Computed values

* Fe2PtBr8 (C2/m, monoclinic): r²SCAN+U+rVV10 density 4.62 g/cm³, energy above competing phases 147 meV/atom
* AgAl5Se8 (P-42m): HSE06 hybrid DFT calculated least direct gap 2.54 eV
* LiMnF5 (I-4, tetragonal): r²SCAN+U density 3.21 g/cm³, energy above competing phases 24 meV/atom
* Cs2BaBr4 (I-42d): DFT (PBE) density 4.16 g/cm³, energy above competing phases 36 meV/atom, cohesive energy 3.23 eV/atom [experiment: Cs2BaBr4 (phase not stated): density = 4.4 g/cm³ (Eu-doped)]
* In3AlSb4 (I-42m): r2SCAN meta-GGA energy of formation -0.25 eV per atom
* Zr2IBr3 (P3m1, trigonal): r²SCAN+rVV10 density 5.77 g/cm³, energy above competing phases 28 meV/atom, cohesive energy 4.35 eV/atom
* Pd3Sb (Cmcm, orthorhombic): r2SCAN meta-GGA energy of formation -0.40 eV per atom
* trichromium tetroxide (Cr3O4) (P-1, triclinic): r²SCAN+U calculated least direct gap 2.63 eV
* NiAs-type lanthanum monoiodide: r²SCAN+rVV10 density 6.73 g/cm³, energy above competing phases -59 meV/atom, cohesive energy 4.13 eV/atom
* CsBa2IO6 (P4/nmm, tetragonal): DFT (PBE) energy of formation -1.71 eV per atom
* CsFe2O3F (P6322): DFT (PBE) largest atomic moment 3.16 μB, magnetisation 0.00 T, lead of parallel spins over the best other order -666 meV per magnetic atom
* lead(II) metasilicate (PbSiO3) (R-3, rhombohedral): r²SCAN+rVV10 bulk modulus 51 GPa [experiment: PbSiO3 (P2/c): bulk modulus = 52 GPa (synchrotron X-ray diffraction in a diamond anvil cell with helium)]
* InGaSe2 (Pm, monoclinic): DD-r²SCANH with spin-orbit coupling calculated band gap 1.63 eV
* iron orthovanadate-II: DFT (PBE) density 3.84 g/cm³, cohesive energy 5.66 eV/atom [experiment: FeVO4 (P-1): density = 3.6 g/cm³]
* LiBeH3 (P-1): G0W0 from r²SCAN calculated excess of the least direct gap over the band gap by G0W0, before the exciton 0.06 eV
* calcium monouranate (CaUO4) (R-3m, rhombohedral): DFT (PBE) density 7.29 g/cm³, energy above competing phases -71 meV/atom, cohesive energy 6.66 eV/atom [experiment: density = 7.45 g/cm³]
* LiCeOsSi2 (P4/nmm, tetragonal): r2SCAN meta-GGA net moment 0.16 μB per atom
* sodium lithium sulfate (NaLiSO4) (I-4, tetragonal): G0W0 from r²SCAN (without spin-orbit coupling, for such light atoms) calculated least direct gap by G0W0 with spin-orbit coupling 10.37 eV, calculated excess of the least direct gap over the band gap by G0W0 with spin-orbit coupling 0.57 eV
* GdHfF7 (P21): r2SCAN meta-GGA shear modulus 31 GPa, Young's modulus 77 GPa
* CoFeO(PO4) (C2/c, monoclinic), transition: Néel: r²SCAN+U fit to orders mean-field Néel temperature by the fit to orders 406 K, Curie-Weiss temperature by the fit to orders -275 K, magnon bandwidth by the fit to orders 58 meV, magnon speed by the fit to orders 16.3 km/s
* monoclinic ferroelectric tin hexathiohypodiphosphate: DFT-LDA energy of formation -0.36 eV per atom
* NaSiH2 (P-3m1, trigonal): r2SCAN meta-GGA volume 18.5 Å³ per atom
* LiVO2 (P63/mmc): r2SCAN meta-GGA calculated band gap 1.03 eV
* B8 baria, compare: structure: BEEF-vdW formation energy in BEEF-vdW -2.598 eV per atom, spread of the formation energy over BEEF-vdW's ensemble 0.322 eV per atom, spread of the energy above the lower structure in its try's report 13 meV per atom, share of the ensemble in which it lies below the lower structure in its try's report 1 % [experiment: BaO (rock-salt, Fm-3m): formation enthalpy = -133.4 kcal/mol (298 K)]